| Crystal | Symmetry | Case | Method | Remark | ω_max(Γ) [cm-1] | measured |
|---|---|---|---|---|---|---|
| Zr2MoAu intermetallic | Fm-3m, cubic | - | MACE-MPA-0 (machine-learned potential) | without LO-TO splitting | 167 | - |
| NiAgPb4 intermetallic | P4/mmm, tetragonal | - | HSE06 hybrid DFT | without LO-TO splitting | 123 | - |
| K2NiF4-type Ca2O4Si | I4/mmm, tetragonal | -1% biaxial strain in the (100) plane | r²SCAN+D4 | without LO-TO splitting | 791 | - |
| Ru3NbN4 (ruthenium niobium nitride) | Pm-3m, cubic | - | DFT (PBEsol) | without LO-TO splitting | 379 | - |
| B19 PtTi | Pmma, orthorhombic | +4.5% uniaxial strain along [001], other dimensions held | r2SCAN meta-GGA | without LO-TO splitting | 241 | - |
| B2NP | P-4m2, tetragonal | at 4 GPa | PET-OMAD-S (machine-learned potential) | without LO-TO splitting | 917 | - |
| Pb3Hf2O7 (lead hafnium oxide) | I4/mmm, tetragonal | on the lattice of Ba3Hf2O7 | DFT (PBEsol) | without LO-TO splitting | 625 | - |
| NiAs-type BaO | P6_3/mmc, hexagonal | +1% biaxial strain in the (10-10) plane | PET-OMAD-S+D3(BJ) (machine-learned potential) | without LO-TO splitting | 424 | unstrained BaO (Fm-3m): highest zone-centre phonon = 146 cm⁻¹ (infrared TO mode) |